{"compound": "CNNaO", "space_group": "R3m", "system": "(11-20)-oriented surface, 6.9 Å film", "method": "GGA-PBE", "remark": "doubtful: it includes the strain energy of another functional's geometry", "surface energy [J/m2]": 0.27}
{"compound": "3R-MoSSe", "space_group": "R3m", "system": "2D form, 3 layers", "method": "HSE06@PBE", "remark": "doubtful", "ionization potential [eV]": 4.08}
{"compound": "CdHg2Te4Zn", "space_group": "I-42m", "method": "GGA-PBEsol", "volume per atom [Å³/atom]": 32.7}
{"compound": "V2Zr", "space_group": "I41/amd", "system": "Hf_Zr center, under +2.4% of biaxial strain in the (001) plane, 1 in 8", "method": "AM05", "remark": "doubtful: it includes the strain energy of another functional's geometry", "substitution energy [eV]": -0.07}
{"compound": "As2BeGe", "space_group": "R3m", "method": "optB88-vdW", "remark": "doubtful: it includes the strain energy of another functional's geometry", "ΔHf [eV/atom]": -0.15}
{"compound": "alpha-germanium monosulfide", "system": "2D form, 5 layers", "method": "vdW-DF-cx", "ionization potential [eV]": 5.02, "measured": "GeS (orthorhombic layered, Pnma): ionisation energy 5.74 eV (XPS)"}
{"compound": "LiPtGa2", "space_group": "Fm-3m", "system": "Sn substituting for Ga, 1 in 16", "method": "AM05", "DOS within ~0.4 eV of EF [states/eV per atom]": 0.236}
{"compound": "AlB2P3", "space_group": "I-4m2", "method": "GGA-PBEsol", "volume per atom [Å³/atom]": 14.2}
{"compound": "HInO2", "space_group": "Pmn21", "system": "(100)-oriented surface, 16.7 Å film", "method": "r2SCAN+rVV10", "electron affinity [eV]": 4.39}
{"compound": "NiAl", "system": "(110) film, about 14 Å thick", "method": "GGA-PBE", "electron work function [eV]": 4.75}
{"compound": "CuPt-ordered AsIn2P", "space_group": "R3m", "system": "(11-20)-oriented surface, 8.4 Å film", "method": "GGA-PBEsol", "electron affinity [eV]": 4.02}
{"compound": "chalcopyrite silver indium telluride", "system": "(110)-oriented surface, 9.1 Å film", "method": "r²SCAN", "electron affinity [eV]": 4.00}
{"compound": "Sn3PbGe4Si4", "space_group": "Cm", "method": "MACE-MPA-0 (machine-learned potential)", "arithmetic mean of the Voigt and Reuss shear moduli [GPa]": 23.23, "VRH-averaged elastic modulus E [GPa]": 61.55, "maximum zone-centre vibrational frequency of the computational cell [cm-1]": 356.3, "E_mix (ref. SnGeSi and PbGeSi, both Cm) [meV/atom]": 4.055, "Poisson's ratio (Voigt–Reuss–Hill average)": 0.325, "longitudinal sound speed in the polycrystalline material [km/s]": 4.197}
{"compound": "scheelite-type LuVO4", "space_group": "I41/a", "method": "GGA-PBE", "unit cell dimension a [Å]": 4.994, "unit-cell edge length c [Å]": 11.04}
{"compound": "IGZO", "space_group": "R3m", "method": "GGA-PBE", "volume per atom [Å³/atom]": 12.1}
{"compound": "SnP2O6", "space_group": "R3", "system": "Si substituting for P (site 1 of 2), 12.5% Si", "method": "PBE+D3(BJ)", "total spin magnetic moment of the cell [Bohr magnetons]": 1, "maximum local spin moment [Bohr magnetons]": 0.125}
{"compound": "Cu5Ni", "space_group": "C2/m", "system": "(100)-oriented surface, 18.4 Å film", "method": "EAM (force field)", "surface energy [J/m2]": 1.46}
{"compound": "Pd2Pt2Br7Cl", "system": "sheet", "method": "DFT-LDA", "remark": "doubtful", "electron affinity [eV]": 4.96}
{"compound": "BiPdSb", "space_group": "P-1", "method": "PET-OMat-S (machine-learned potential)", "remark": "without LO-TO splitting", "top zone-centre optical mode [cm-1]": 161}
{"compound": "Ga2InO6Sc", "space_group": "R3", "method": "GGA-PBE", "crystal density [g cm⁻³]": 5.820, "average distance from each atom to its closest neighbor [Å]": 1.990, "unit cell dimension a [Å]": 5.280, "unit-cell edge length c [Å]": 14.01, "mean separation ⟨d⟩ between indium and its 6 closest neighbors [Å]": 2.203, "mean separation ⟨d⟩ between gallium and its 6 closest neighbors [Å]": 2.056}
{"compound": "BCaNaO3", "space_group": "C2/c", "system": "Cl_O center (site 2 of 2), 5.56% Cl", "method": "rSCAN", "computed widest gap in the density of states around EF [eV]": 2.864, "computed HOMO-LUMO energy gap ΔEHL [eV]": 0.000}
{"compound": "Hf2S3Se3Ti", "space_group": "Cm", "system": "2D form, 1 layer", "method": "vdW-DF", "ionization potential [eV]": 5.87}
{"compound": "M'-yttrium tantalate", "system": "(010)-oriented surface, 16.6 Å film", "method": "HSE06@PBE", "electron affinity [eV]": 2.79}
{"compound": "GeSi2N4", "space_group": "Cc", "system": "C substituting for N (site 2 of 4), 12.5% C", "method": "GGA-PBE", "remark": "doubtful", "total spin magnetic moment of the cell [Bohr magnetons]": 0.200, "maximum local spin moment [Bohr magnetons]": 0.074}